Calculated properties

[LDA] LiAgAl2Se3Te (space group P1) (remark: doubtful: it includes the strain energy of another functional's geometry): formation energy = -0.72 eV per atom
[r2SCAN] orthorhombic AlB2P2As (space group Imm2), biaxially strained by -0.5% in the (100) plane: energy relative to the unstrained cell = 0.789 meV/atom, mean in-plane stress, positive in tension = -1.605 GPa
[SevenNet-l3i5 (machine-learned potential)] monoclinic Ag2Ba2S2Se (space group C2/m): lowest optical phonon at the zone centre (negative if imaginary) = 46.49 cm⁻¹
[HSE06] tetragonal ZnFe3 (space group P4/mmm): formation energy = 0.00 eV per atom
[BEEF-vdW] tetragonal Pt2YSi2 (space group I4/mmm): formation energy = -0.98 eV per atom
[PET-OMat-S (machine-learned potential)] orthorhombic Nb2Zr2CN3 (space group Cmmm) (remark: without LO-TO splitting): highest zone-center phonon = 639 cm⁻¹
[MS2] tetragonal GaZr2Mg (space group P4/mmm): density of states within about 0.2 eV of the Fermi level = 0.789 states/eV per atom
[PET-OMat-S (machine-learned potential)] trigonal AlCo2Ge2 (space group P-3m1), biaxially strained by -2% in the (0001) plane (remark: without LO-TO splitting): highest zone-center phonon = 369 cm⁻¹
[MACE-MPA-0 (machine-learned potential)] cubic Na3TeF (space group Pm-3m), biaxially strained by -1.6% in the (001) plane: lowest optical phonon at the zone centre (negative if imaginary) = 112.5 cm⁻¹
[vdW-DF-C09] K2MgCdAs2 (space group P-4m2): formation energy = -0.64 eV per atom
[r2SCAN+SOC] NaTlI2 (space group R3m): electron effective mass = 0.70 electron masses
[PBEsol] orthorhombic ZrMg2O4 (space group Imma): static dielectric constant = 13.9
[HISS] RbBrF2 (space group R-3m): theoretical smallest direct gap = 5.593 eV, hole mass (harmonic mean over directions) = 2.795 m_e, elastic constant C11 = 20.35 GPa, elastic constant C12 = 10.22 GPa, elastic constant C13 = 12.90 GPa, elastic constant C33 = 26.14 GPa
[HSE06] rhombohedral RuLaBa2O6 (space group R-3), uniaxial strain ∥ [11-20]: +1% (remark: not the ground state): volume = 15.6 Å³ per atom; vs expt.: unstrained RuLaBa2O6 (P-1): volume 15.59 Å³/atom (diffraction)
[r2SCAN] rhombohedral Al4P2AsSb (space group R3m), biaxially strained by -1.5% in the (0001) plane: strain normal to the (0001) plane = 0.745 %
[HSE06] CsKAsH (space group P3m1), on the lattice of CsKPH: theoretical smallest direct gap = 1.784 eV